{"formula": "mercuric sulfate", "sg": "Pmn2₁, orthorhombic", "xc": "r2SCANh", "total magnetic moment per atom [μB/atom]": 0.00}
{"formula": "Al1 Mn2", "sg": "P6/mmm, hexagonal", "xc": "DFT (PBE)", "formation energy from the elements [eV/atom]": -0.12}
{"formula": "Cu2SnTe3", "sg": "Imm2", "xc": "r2SCAN+rVV10", "total magnetic moment per atom [μB/atom]": 0.00}
{"formula": "I6 Mn1 V1", "sg": "Fdd2, orthorhombic", "xc": "r2SCAN+rVV10", "calculated density [g/cm³]": 5.19, "energy relative to competing phases [meV per atom]": 22, "cohesive energy of the solid [eV/atom]": 2.77, "D(E_F) [per eV per atom]": 0.47}
{"formula": "Al1 Ge1 Y1", "sg": "Cmcm, orthorhombic", "xc": "DFT (r2SCAN)", "total magnetic moment per atom [μB/atom]": 0.00}
{"formula": "2H-zinc sulfide", "xc": "DFT (r2SCAN)", "formation energy from the elements [eV/atom]": -0.98, "measured": "ZnS (zincblende, F-43m): formation enthalpy -206 kJ/mol (298.15 K)"}
{"formula": "rubidium hexafluorouranate(IV)", "sg": "Cmcm, orthorhombic", "xc": "DFT (r2SCAN)", "atomic volume [Å^3/atom]": 17.7, "measured": "volume 17.70 Å³/atom (diffraction)"}
{"formula": "potassium dicyanamide", "sg": "Imm2, orthorhombic", "xc": "hybrid DFT (HSE06)", "calculated band gap [eV]": 5.25}
{"formula": "I6 Ra1 Si1", "sg": "C2/c, monoclinic", "xc": "r2SCAN+rVV10", "atomic volume [Å^3/atom]": 37.4}
{"formula": "Ga2SeS", "sg": "P-3m1", "xc": "DFT (r2SCAN)", "high-frequency dielectric constant ε_∞ (r2SCAN)": 6.33, "measured": "Ga2SeS (alloy, P63/mmc): electronic permittivity 6.21 (single-oscillator fit of optical refractive index)"}
{"formula": "Li4CrO2F3", "sg": "P21/m", "xc": "r2SCAN+rVV10", "atomic volume [Å^3/atom]": 8.2}
{"formula": "B1 C2 Ni1 Y2", "sg": "P4/nmm, tetragonal", "xc": "DFT (r2SCAN)", "formation energy from the elements [eV/atom]": -0.44}
{"formula": "Br3 Gd3 N2", "sg": "P2₁/m, monoclinic", "xc": "r2SCAN+rVV10", "formation energy from the elements [eV/atom]": -1.98}
{"formula": "Fe1 Li2 O3", "sg": "Cc, monoclinic", "case": "double counting: following, kelvin: 600", "xc": "PBEsol+DMFT at 600 K", "relative spectral weight of the magnetic ions at the poorer edge of that gap [%]": 47}
{"formula": "Cs1 N1 O1 Si1", "sg": "Pca2₁, orthorhombic", "xc": "DFT (r2SCAN)", "formation energy from the elements [eV/atom]": -1.78}
{"formula": "NbMo2N2", "sg": "P63/mmc", "case": "no spin", "xc": "DFT (r2SCAN)", "atomic volume [Å^3/atom]": 11.6}
{"formula": "B2 Hf1 Ir2", "sg": "Fddd, orthorhombic", "xc": "DFT (r2SCAN)", "total magnetic moment per atom [μB/atom]": 0.00}
{"formula": "Ca2 Ce1 O5 Y1", "sg": "Cmcm, orthorhombic", "xc": "r2SCAN+U", "atomic volume [Å^3/atom]": 14.6}
{"formula": "ScRu2", "sg": "Fd-3m", "xc": "DFT (r2SCAN)", "remark": "the magnetic order is undecided", "total magnetic moment per atom [μB/atom]": 0.10}
{"formula": "Ir4 Os2 Ta1 Zr1", "sg": "I4/mmm, tetragonal", "xc": "DFT (PBE)", "calculated density [g/cm³]": 19.16, "energy relative to competing phases [meV per atom]": 57, "cohesive energy of the solid [eV/atom]": 8.07, "D(E_F) [per eV per atom]": 0.77}
{"formula": "CsI2Br", "sg": "Pmn21", "xc": "hybrid DFT (HSE06)", "formation energy from the elements [eV/atom]": -0.99}
{"formula": "Li1 Mn2 O6 Te1", "sg": "Pc, monoclinic", "xc": "DFT (r2SCAN)", "formation energy from the elements [eV/atom]": -1.75}
{"formula": "Ba1 Ca1 Cl6 Cs2", "sg": "Fm3̄m, cubic", "xc": "r2SCAN0", "total magnetic moment per atom [μB/atom]": 0.00}
{"formula": "Li2 S3 Si1", "sg": "Cc, monoclinic", "xc": "r2SCAN+rVV10", "total magnetic moment per atom [μB/atom]": 0.00}
{"formula": "Bi2 Hf1 O4 Se1", "sg": "P4/mmm, tetragonal", "xc": "vdW-DF-cx", "atomic volume [Å^3/atom]": 15.2}
{"formula": "Hf8 La5 Lu3 O28", "sg": "R3m, rhombohedral", "xc": "r2SCANh", "calculated band gap [eV]": 3.38}
{"formula": "ordered Ba₀.₅Sr₀.₅S₂", "sg": "C2/m, monoclinic", "xc": "r2SCAN+rVV10", "formation energy from the elements [eV/atom]": -1.59}
{"formula": "BaSrZnF6", "sg": "I4mm", "xc": "DFT (r2SCAN)", "formation energy from the elements [eV/atom]": -3.64}
{"formula": "K2MgF4", "sg": "I4/mmm", "xc": "r2SCAN0", "calculated band gap [eV]": 10.17}
{"formula": "Bi1 Fe1 K1 O6 Sb1", "sg": "R3, rhombohedral", "xc": "DFT (r2SCAN)", "calculated density [g/cm³]": 6.86, "cohesive energy of the solid [eV/atom]": 4.31}
{"formula": "Br6 Ti1 V1", "sg": "P4₂/m, tetragonal", "xc": "a learned potential, on a structure that the potential relaxed and DFT didn't", "MLIP-relaxed volume (no DFT relaxation) [Å^3/atom]": 28.53, "E_f (MLIP energy and geometry, not DFT-relaxed) [eV/atom]": -1.211, "ML-potential decomposition energy (negative if stable, structure relaxed by the potential and not by DFT) [meV per atom]": 21}
{"formula": "Ce1 Ir5", "sg": "F4̄3m, cubic", "xc": "DFT (r2SCAN)", "calculated band gap [eV]": 0.00, "measured": "band gap 0 eV (AuBe5 type, a metal, no gap)"}